Simulation summary

We ran r2SCAN on B2 ScZn in Pm-3m and found that its strongest Raman line efficiency is 0 ×10⁻⁹ per cm per sr and its total Raman efficiency is 0 ×10⁻⁹ per cm per sr.
When InMg in P4/mmm, tetragonal is calculated with r2SCAN, the strongest Raman line efficiency is 0 ×10⁻⁹ per cm per sr and the total Raman efficiency is 0 ×10⁻⁹ per cm per sr.
We ran r2SCAN on NOTi2 in P4/mmm, tetragonal and found that its strongest Raman line efficiency is 0 ×10⁻⁹ per cm per sr and its total Raman efficiency is 0 ×10⁻⁹ per cm per sr.
We ran r2SCAN on L12 GeMn3 in Pm-3m, cubic and found that its strongest Raman line efficiency is 0 ×10⁻⁹ per cm per sr and its total Raman efficiency is 0 ×10⁻⁹ per cm per sr.
We ran r2SCAN on AlN2Ti in P4/mmm, tetragonal and found that its strongest Raman line efficiency is 0 ×10⁻⁹ per cm per sr and its total Raman efficiency is 0 ×10⁻⁹ per cm per sr.
We ran r2SCAN on CoFe3 in P4/mmm, tetragonal and found that its strongest Raman line efficiency is 0 ×10⁻⁹ per cm per sr and its total Raman efficiency is 0 ×10⁻⁹ per cm per sr.
We ran r2SCAN on L12 Fe3Ga in Pm-3m and found that its strongest Raman line efficiency is 0 ×10⁻⁹ per cm per sr and its total Raman efficiency is 0 ×10⁻⁹ per cm per sr.
When CMn3Zn in Pm-3m, cubic is calculated with r2SCAN, the strongest Raman line efficiency is 0 ×10⁻⁹ per cm per sr and the total Raman efficiency is 0 ×10⁻⁹ per cm per sr.
When NbRh in P4/mmm is calculated with r2SCAN, the strongest Raman line efficiency is 0 ×10⁻⁹ per cm per sr and the total Raman efficiency is 0 ×10⁻⁹ per cm per sr.
We ran r²SCAN+rVV10 and r²SCAN on rock salt lead monotelluride and found that its strongest Raman line efficiency is 0 ×10⁻⁹ per cm per sr, its total Raman efficiency is 0 ×10⁻⁹ per cm per sr and its mean electronic permittivity is 23.48. When it is measured, the electronic permittivity is 33 (300 K).
We ran r2SCAN on L12 MnNi3 and found that its strongest Raman line efficiency is 0 ×10⁻⁹ per cm per sr and its total Raman efficiency is 0 ×10⁻⁹ per cm per sr.
When Al3N4Ti in Pm-3m, cubic is calculated with r2SCAN, the strongest Raman line efficiency is 0 ×10⁻⁹ per cm per sr and the total Raman efficiency is 0 ×10⁻⁹ per cm per sr.
We ran r2SCAN on L10 iron palladium and found that its strongest Raman line efficiency is 0 ×10⁻⁹ per cm per sr and its total Raman efficiency is 0 ×10⁻⁹ per cm per sr.
We ran r²SCAN+rVV10 and r²SCAN on galena (lead sulphide) and found that its strongest Raman line efficiency is 0 ×10⁻⁹ per cm per sr, its total Raman efficiency is 0 ×10⁻⁹ per cm per sr and its mean electronic permittivity is 14.36. Measurements on it find an electronic permittivity of 17 (cubic).
We ran r2SCAN on L12 Fe3Ge and found that its strongest Raman line efficiency is 0 ×10⁻⁹ per cm per sr and its total Raman efficiency is 0 ×10⁻⁹ per cm per sr.
We ran r2SCAN on L12 NbZn3 and found that its strongest Raman line efficiency is 0 ×10⁻⁹ per cm per sr and its total Raman efficiency is 0 ×10⁻⁹ per cm per sr.
When cubic LaAlO3 in Pm-3m is calculated with r2SCAN, the strongest Raman line efficiency is 0 ×10⁻⁹ per cm per sr, the total Raman efficiency is 0 ×10⁻⁹ per cm per sr and the mean electronic permittivity is 4.45. When LaAlO3 (perovskite, R-3c) is measured, the electronic permittivity is 4.51 (single crystal, FTIR reflectivity with factorized TO-LO fit).
When L12 Rh3Sc is calculated with r2SCAN, the strongest Raman line efficiency is 0 ×10⁻⁹ per cm per sr and the total Raman efficiency is 0 ×10⁻⁹ per cm per sr.
When rock salt indium(II) telluride is calculated with r²SCAN+rVV10, the strongest Raman line efficiency is 0 ×10⁻⁹ per cm per sr and the total Raman efficiency is 0 ×10⁻⁹ per cm per sr.
We ran r2SCAN on B2 MnNi in Pm-3m, cubic and found that its strongest Raman line efficiency is 0 ×10⁻⁹ per cm per sr and its total Raman efficiency is 0 ×10⁻⁹ per cm per sr.
When MgSr in Pm-3m, cubic is calculated with r2SCAN, the strongest Raman line efficiency is 0 ×10⁻⁹ per cm per sr and the total Raman efficiency is 0 ×10⁻⁹ per cm per sr.
When L12 AlZr3 is calculated with r2SCAN, the strongest Raman line efficiency is 0 ×10⁻⁹ per cm per sr and the total Raman efficiency is 0 ×10⁻⁹ per cm per sr.
We ran r2SCAN on L10 IrMn in P4/mmm, tetragonal and found that its strongest Raman line efficiency is 0 ×10⁻⁹ per cm per sr and its total Raman efficiency is 0 ×10⁻⁹ per cm per sr.
When L12 Rh3Ta is calculated with r2SCAN, the strongest Raman line efficiency is 0 ×10⁻⁹ per cm per sr and the total Raman efficiency is 0 ×10⁻⁹ per cm per sr.